Calculated properties

Compound	Space group	Case	Functional	Result	measured
barium sulfide	P6$_3$/mmc, no. 194	-	PET-OMAD-S (machine-learned potential)	average volume per atom 31.3 Å³/atom	BaS (Fm-3m): volume = 32.58 Å³/atom (diffraction)
Sc$_2$HfTiRu$_2$Co$_2$	P4mm, no. 99	+3.38% shear strain between [001] and [110]	DFT (LDA)	net magnetic moment μ 0.00 μB per atom	-
Nb$_2$Co$_2$SiGe	P$\bar{4}$m2, no. 115	-	DD-r²SCANH	theoretical bandgap 1.38 eV	-
B8 aluminum arsenide	-	+2% uniaxial strain along [0001]	OFR2	average volume per atom 18.1 Å³/atom	unstrained AlAs (F-43m): volume = 22.67 Å³/atom (diffraction)